Computed values

Task: estimate the r2SCAN+rVV10 result for Ti5Cu4Pt [P4/mmm, No. 123].
Answer: net moment 0.42 μB/atom

Q: What does HSE06 give for TbPtAs [F-43m, No. 216]?
A: The net moment is 2.00 μB/atom.

Task: estimate the PBEsol result for Rh3Co13 [Cmm2, No. 35] (-2% isotropic strain within the (010) plane).
Answer: net moment 1.37 μB/atom

Q: What does LDA give for TiCo5Al4 [P4/mmm, No. 123] (+3% [110] uniaxial strain)?
A: The net moment is 0.01 μB/atom.

Q: What does r²SCAN give for Cu2CoCl4 [I-42m, No. 121]?
A: The net moment is 0.43 μB/atom.

Q: What does WC give for ilmenite NiTiO3 [R-3] (at 4 GPa)?
A: The net moment is 0.40 μB/atom.
As measured, NiTiO3 (R-3) at ambient pressure has a saturation moment per atom of 0.446 μB (in a saturating field, 1.5 K, pulsed-field magnetisation).

Task: estimate the HSE06 result for ordered MoReS1.5Te2.5 [P3m1, No. 156].
Answer: net moment 0.11 μB/atom

Q: What does AM05 give for Cu2CoSn [F-43m, No. 216] (lattice fixed to that of Au2CoSn)?
A: The net moment is 0.33 μB/atom.

Task: estimate the PBEsol result for BaSrNiVO6 [F-43m, No. 216].
Answer: net moment 0.09 μB/atom

Task: estimate the PBEsol result for KCdCrBr6 [P312, No. 149].
Answer: net moment 0.33 μB/atom

Q: What does HSE06 give for Co2OS [Pmmn] (on the lattice of Mg2OS)?
A: The net moment is 1.00 μB/atom.

Q: What does PBEsol+SOC give for SmOF [P4/nmm, No. 129]?
A: The net moment is 1.65 μB/atom.